Ba1 Y2 Zr1 [P-6m2], -0.5% axial strain in the [1-100] direction by PET-MAD-S 1.6 (machine-learned potential) => volume per atom 34.0 Å³ per atom
Al2 Ir1 Rh1 [P4/mmm], +2% equibiaxial strain in (001) by revTPSS => volume per atom 13.6 Å³ per atom
Au1 Cu1 Sn2 [P3m1], +2% axial strain in the [0001] direction by PET-OMat-S (machine-learned potential) => volume per atom 21.7 Å³ per atom
Al2 Ni1 Ta1 [I4/mmm] by optB88-vdW => volume per atom 15.0 Å³ per atom
Cd1 S4 Sn3 [C2/m] by vdW-DF-C09 => volume per atom 23.5 Å³ per atom
Fe1 Ga1 Mo1 [I4mm] by RPBE (remark: doubtful) => volume per atom 13.6 Å³ per atom
C1 Hf2 N1 [P4/mmm], -2.4% equibiaxial strain in (001) by PET-MAD-S 1.6 (machine-learned potential) => volume per atom 11.6 Å³ per atom
L10 AuCu by EAM (force field) => volume per atom 14.4 Å³ per atom [expt.: volume 14.39 Å³/atom (diffraction)]
Cd2TiSiO6 [Fm-3m] by GGA-PBEsol => volume per atom 10.1 Å³ per atom
2H-tungsten diselenide, +2% axial strain in the [11-20] direction by DFT-LDA => volume per atom 19.8 Å³ per atom [expt.: unstrained WSe2 (P63/mmc): volume 20.15 Å³/atom (diffraction)]
Ge2 Ni1 Ru1 [P4/mmm], +3% equibiaxial strain in (001) by WC => volume per atom 13.6 Å³ per atom
Ga2 Se1 Te1 [P6_3mc] by PET-OMAD-S+D3(BJ) (machine-learned potential) => volume per atom 25.4 Å³ per atom